DFT results

compound	symmetry	system	functional	remark	volume per atom [Å³ per atom]	measured
LiAgAlInS4	I-4	-	PET-OMat-S+D3(BJ) (machine-learned potential)	-	21.4	-
Ta7W	Cmmm	+2% uniaxial strain along [100]	PET-MAD-S 1.6 (machine-learned potential)	-	17.9	-
FePt3Pd12	P4/mmm	-	EAM (force field)	-	14.5	-
La2Ni4GeSb3	P-4m2	-	PBEsol	-	18.9	-
alpha-tungsten diphosphide	-	-	SevenNet-l3i5 (machine-learned potential)	-	14.8	volume = 14.60 Å³/atom (diffraction)
SrZnO2	P4/mmm	-	PBEsol	-	13.6	SrZnO2 (Pnma): volume = 13.90 Å³/atom (diffraction)
Mn3Pd4In	I4/mmm	at 2 GPa	r2SCAN	not the ground state	15.4	-
PbHg4S3Se2	I4mm	-	PET-OMAD-S (machine-learned potential)	-	22.5	-
Hg2Be4Se3Te3	P3m1	-	HSE06	-	23.5	-
GdInS2	R-3m	-	PBEsol	-	25.0	-
Sr2AsCl	R-3m	-	HISS	-	31.3	-
ordered Mg0.2Hg0.4Zn0.4Te	C2221	-	PBEsol	-	31.6	-
C2H6N10S2	P-1	at 3 GPa	rVV10	-	9.5	-
Zr3Cu4SiGe	P-6	-	PBEsol	-	15.3	-
LiVSe2	R3m	+1.5% biaxial strain in the (0001) plane	PET-OMAD-S (machine-learned potential)	-	16.7	-
YbFeIn2	Cmcm	-	MACE-MPA-0 (machine-learned potential)	-	22.9	-